Calculated properties

Within r2SCAN0, SrHgGeSe4 (Ama2) is found to have a calculated energy gap of 2.99 eV. Measurements on it find a band gap of 2.42 eV (powder).
LiAg2SbCl6 (R3) was studied in PET-MAD-S 1.6 (machine-learned potential), where its atomic volume equals 24.0 Å³/atom.
RbLaSe2 (R-3m) (on the lattice of RbLaS2) was studied in PBEsol+D3, where its elastic Debye temperature θ_D equals 230.2 K.
ScRhPtSn (No. 119) was studied in DFT (r2SCAN), where its unit-cell parameter a equals 4.223 Å, its lattice parameter c equals 7.597 Å, its D_calc equals 11.32 g/cm3, its avg. NN distance r_NN equals 2.840 Å, its shortest bond length from Sc to its first coordination sphere equals 2.840 Å and its distance from Sc to its farthest first-shell neighbor equals 2.986 Å.
Within DFT-PBEsol, a 2D form of PbFBr is found to have a calculated direct band gap of 3.436 eV.
Within DFT (r2SCAN), SnPb2STe2 (No. 12) (C2/m configuration) is found to have a formation energy from the elements of -0.44 eV per atom.
Within r2SCAN+SOC, Pd3Si (No. 221) is found to have a D(E) averaged from about 0.2 eV below to about 0.2 eV above E_F of 0.304 states/eV per atom.
WGa12 (No. 204) was studied in DFT (r2SCAN) (remark: doubtful), where its D(E) averaged from about 0.4 eV below to about 0.4 eV above E_F equals 0.203 states/eV per atom.
Within DFT-PBEsol, MoBO4 (No. 82) is found to have a net spin moment of 0.17 μB/atom.
La2GeBr2 (No. 164) (with the lattice vectors of La2SiBr2) was studied in HSE06+D3(BJ), where its calculated energy gap equals 0.59 eV.
Within DFT-PBEsol, Co3Cu (No. 187) (-1.6% (0001) biaxial strain) is found to have a strain component in the direction normal to (0001) of 1.034 %.
ScTaCoSi2 (No. 12) (-1% (010) biaxial strain) was studied in MS-B86bl, where its D(E) averaged from about 0.2 eV below to about 0.2 eV above E_F equals 0.605 states/eV per atom.
magnesium phosphide (No. 12) was studied in DFT (r2SCAN) (remark: doubtful: two programs disagree under PBEsol), where its formation energy from the elements equals -0.78 eV per atom. Experimentally, Mg3P2 (Ia-3) has a formation enthalpy of -464.6 kJ/mol (298 K, relative to white phosphorus).
Within hybrid DFT (HSE06), Mn2CrGeS6 (R3) (remark: doubtful: it includes the strain energy of another functional's geometry) is found to have a formation energy from the elements of -0.49 eV per atom.
Within SOGGA11, Hf4Nb3C6 (No. 166) is found to have a formation energy from the elements of -0.72 eV per atom.
Within GW (G0W0@HSE06), Sc2In2GaN5 (R-3m) is found to have a calculated direct band gap of 2.957 eV.